orthorhombic Mo2Si6W [C222, orthorhombic] by HSE06 => theoretical Eg (direct) 1.068 eV, hole effective mass (harmonic mean over directions) 0.428 m0
monoclinic BrClH2O2Rb4 [Pm, monoclinic] by r²SCAN => average electron effective mass 0.42 m0
tetragonal rubidium lithium molybdate (RbLiMoO4) [I-4, tetragonal] by r2SCAN+D3(BJ)-ATM => theoretical Eg (direct) 5.105 eV
orthorhombic Si3Sn [Pmmn, orthorhombic], -4.5% axial strain along [010] at fixed cross-section by PBEsol => ΔE vs. the undeformed cell 23.14 meV per atom, tension-positive uniaxial stress -7.143 GPa
RbNa2CuS2 [I4/mmm] by optB86b-vdW => cell volume per atom 27 A^3/atom
trigonal LiSe2Y [P-3m1, trigonal] by PET-OMAD-S+D3(BJ) (machine-learned potential) => bulk modulus B0 46 GPa
monoclinic S3SeTe2V3 [Cm, monoclinic], same cell size and shape as Mo3S3SeTe2 by TASK => theoretical energy gap 0.3 eV
cubic BiDy4Ni4Sb3 [P-43m, cubic] by PET-OMat-S (machine-learned potential) (remark: without LO-TO splitting) => highest optical phonon frequency at Γ 178 cm-1
tetragonal AuBaMg2Pt [I4mm, tetragonal] by PBEsol => elastic tensor component C33 93.18 GPa, elastic tensor component C44 22.79 GPa, orientationally averaged unscreened plasma frequency 4.756 eV, intraband plasma frequency ωp (E ∥ ab) 4.372 eV, c-axis Drude plasma frequency 5.443 eV, directionally averaged resistivity–mean free path product 15.94 10⁻¹⁶ Ω m²
monoclinic arsenic triselenide, uniaxial strain ε = -3% along [001] by MN15-L => theoretical Eg (direct) 2.135 eV [experimental value: unstrained As2Se3 (phase not stated): smallest direct gap 2.2 eV (single crystal, optical absorption and photoconduction)]
ZnO2 [Pa-3], +1% biaxial strain in the (110) plane by r2SCAN+D4 (remark: without LO-TO splitting) => highest optical phonon frequency at Γ 881 cm-1
orthorhombic BaCa2Ge2Sr [Pmn21, orthorhombic] by HLE17 => average electron effective mass 0.32 m0
MgTaAu2 [P4/mmm], on the lattice of MgTaIr2 by PBEsol => basal-plane ρλ 6.390 10⁻¹⁶ Ω m², ρλ along the c-axis 13.53 10⁻¹⁶ Ω m²
orthorhombic tin disulfide (SnS2) [Pnnm, orthorhombic], same cell size and shape as PbS2 by HSE06 => theoretical Eg (direct) 1.152 eV [experimental value: unstrained SnS2 (P-3m1): smallest direct gap 2.88 eV (optical measurement)]
cubic GaMgRh2 [Fm-3m, cubic] by AM05 => cell volume per atom 14 A^3/atom
monoclinic GeNa2Se4Zn [Pc, monoclinic] by PBEsol => mean clamped-ion dielectric constant 6.118, static refractive index n(0) averaged over directions 2.474